[r2SCAN+D3(BJ)] wurtzite indium(III) nitride (P6_3mc): computed bandgap energy = 0.00 eV [experimental value: band gap = 0.7 eV (photoluminescence)]